Computed values

crystal; symmetry; case; method; remark; result; measured
MgCu2SnTe4; P-42m; -; PET-OMAD-S (machine-learned potential); -; enthalpy of formation -0.25 eV per atom; -
Ti2Pt2In; P4/mbm; (100) surface, 3.7 Å film; GGA-PBEsol; -; N(E) within ~0.2 eV of E_F 1.737 states/eV per atom; -
Mg2Rh6C; Fm-3m; P substituting for C, 1 in 4; LDA; -; N(E) within ~0.4 eV of E_F 0.809 states/eV per atom; -
RuAl6Si2; P-62m; (10-10) slab, film 11.7 angstroms in thickness; HISS; doubtful; WF 3.76 eV; -
Nb6CP2; C2/m; (1 1 0) slab, film 6.3 angstroms in thickness; GGA-PBEsol; -; N(E) within ~0.2 eV of E_F 0.735 states/eV per atom; -
Y3Au2Zn3; Cmcm; -; r²SCAN; -; mean atomic volume 21.3 Å^3/atom; -
Co2Al5; P63/mmc; -; BEEF-vdW; doubtful: the average over energy may be far from the value at the Fermi level itself, and can even change the other way; N(E) within ~0.4 eV of E_F 0.299 states/eV per atom; -
HfRe3S4Te4; R3m; neutral tellurium on the rhenium site (Te_Re), 24-atom supercell, referenced to the pure elements; MACE-MPA-0 (machine-learned potential); -; formation enthalpy 2.70 eV; -
HfS3; P21/m; hafnium-site gallium (Ga_Hf), substitution level 1/8; r2SCAN+D3(BJ); -; "computed largest spacing between adjacent energy levels near the Fermi level 0.749 eV; computed ε(lowest unoccupied) − ε(highest occupied) 0.205 eV"; undoped HfS3 (P21/m): band gap = 1.95 eV
Al2BAs3; -; (010)-oriented slab, slab thickness of about 11 Å, indexed in the ordered cell, As atoms nearest the surface replaced with Sb; HSE06; doubtful: this k-mesh is coarse for a metal; WF 3.90 eV; -
Hf3ZrNb2N6; P-6m2; -; HSE06; -; N(E) within ~0.4 eV of E_F 0.270 states/eV per atom; -
Ga4SeSTe4; Cm; -; r²SCAN; -; "hole eff. mass (directional harmonic avg.) 0.441 m0; G_VRH 18.02 GPa; VRH Young's modulus 44.17 GPa; enthalpy of mixing ΔH_mix from the Imm2 end members Ga2SeTe2 and Ga2STe2 0.591 meV/atom; Poisson's ratio (Voigt–Reuss–Hill average) 0.226; longitudinal sound velocity v_l (polycrystalline) 3.180 km/s"; -
Ru2IrO6; P-3m1; (10-10) surface, 11.9 Å film; r²SCAN; -; γ_surf 1.59 J/m2; -
ZnSn2Bi; R3m; (11-20) slab, film 4.4 angstroms in thickness; HSE06; doubtful; N(E) within ~0.2 eV of E_F 0.134 states/eV per atom; -
Pd5Al2; P-1; neutral Pd vacancy (13-fold site), 28-atom cell, Al-rich; LDA; doubtful: it includes the strain energy of another functional's geometry; formation enthalpy 1.08 eV; -
Ta2MoPd; P4/mmm; molybdenum-site vanadium, substitution level 1/8; GGA-PBEsol; -; substitution energy E_sub 0.28 eV; -